[HSE12s] orthorhombic InCdSr in Imm2, #44: V/N = 29.8 Å³/atom
[HSE06 hybrid DFT] monoclinic In2Tl3Cl2Br3 in Cm, #8, +2.4% (001) biaxial strain: V/N = 37.3 Å³/atom
[SevenNet-0 (machine-learned potential)] Sc2SnAs in R-3m: V/N = 22.9 Å³/atom
[HSE06 hybrid DFT] monoclinic monocalcium aluminate (CaAl2O4) in P2_1/m, #11, +1.6% (001) biaxial strain: V/N = 10.6 Å³/atom [experiment: unstrained CaAl2O4 (P21/c): volume 12.76 Å³/atom (diffraction)]
[GGA-PBEsol] tetragonal CaNaP in P4/nmm, #129: V/N = 22.5 Å³/atom
[MEAM (force field)] tetragonal NiCo3Mn4 in P4/mmm, #123: V/N = 11.4 Å³/atom
[SevenNet-0+D3(BJ) (machine-learned potential)] hexagonal GaKGe in P6_3/mmc, #194: V/N = 27.8 Å³/atom
[GGA-PBEsol] cubic BiGa4Sb3 in P-43m, #215: V/N = 29.3 Å³/atom
[r2SCAN+SOC] TiTa2 in I4/mmm: V/N = 17.7 Å³/atom
[SCAN] inverse perovskite InTi3N: V/N = 14.6 Å³/atom
[r2SCAN meta-GGA] rhombohedral InHf2N in R-3m, #166: V/N = 16.8 Å³/atom
[GGA-PBEsol] tetragonal InCu2Mg3 in P4/mmm, #123, +1.5% (001) biaxial strain: V/N = 17.5 Å³/atom